Calculated properties

C [R-3m], sheet, 2 layers; LDA; work function: 4.57 eV; vs lab value: C (graphene monolayer, P63/mmc): work function = 4.4 eV (monolayer, UPS)
HfCo2Si [P4/mmm], (110) surface, 3.9 Å film; PBE; work function: 4.20 eV
MgCaSi, (010)-oriented film, roughly 9 Å in thickness, outermost Mg sites occupied by Li; PBEsol; work function: 3.43 eV
Al7Co [#12], (010) face, film thickness 7.1 Å; PBEsol; work function: 4.17 eV
PtPdSi2 [Pmc21], (010) surface, 12.1 Å film; PBE; work function: 4.76 eV
In2Pd [#139], (010) face, film thickness 3.7 Å; r2SCAN; work function: 3.80 eV
TlMo3Te3 [#176], (10-10) face, film thickness 8.4 Å; rSCAN; work function: 3.79 eV
NiCoB2 [#12], (100) face, film thickness 10.8 Å; PBE; work function: 5.06 eV
SnCuAuAg [#156], (11-20) face, film thickness 8.4 Å; PBEsol; work function: 4.54 eV
Cr3Te [#225], (110) face, film thickness 8.3 Å; LDA; work function: 4.32 eV
ZrVNi4 [C2/m], (100) surface, 15.5 Å film; PBEsol; work function: 4.82 eV
Mo4Ta [#166], (0001) face, film thickness 13.7 Å; SCAN; work function: 4.01 eV
B20 NiSi [P213], (001) surface, 6.7 Å film; PBEsol; work function: 4.69 eV; vs lab value: NiSi (Pnma): work function = 4.82 eV
Al4Ni3 [#12], (110) face, film thickness 10.9 Å; PBE; work function: 4.06 eV
Bi2In2As3Br3 [Cm], sheet, 2 layers; r2SCAN+D4 (remark: doubtful); work function: 5.32 eV
FeB-type NiY, (001) face, film thickness 13.5 Å; PBEsol; work function: 3.15 eV
Bi2Te3-type In2Te3 [#166], free-standing 2D crystal, 1 monolayer; r2SCAN+D3(BJ); work function: 5.54 eV
MoW2, (001)-oriented film, roughly 14 Å in thickness, outermost W sites occupied by Ta; PBEsol; work function: 4.18 eV
VSeTe [P-3m1], sheet, 2 layers; PBE+D3(BJ); work function: 4.78 eV
PbTe [#194], (010) face, film thickness 3.9 Å; PBEsol; work function: 4.43 eV; vs lab value: PbTe (cubic, Fm-3m): work function = 5 eV (298 K)
PdPtSi [#119], (100) face, film thickness 6.1 Å; PBE; work function: 4.88 eV
CrB-type NiZr, (001) face, film thickness 4.1 Å; PBE; work function: 3.91 eV
ZrGe [#194], (10-10) face, film thickness 13.2 Å; PBE; work function: 4.32 eV
NbTiHfN3 [#107], (110) face, film thickness 4.4 Å; RPBE; work function: 2.05 eV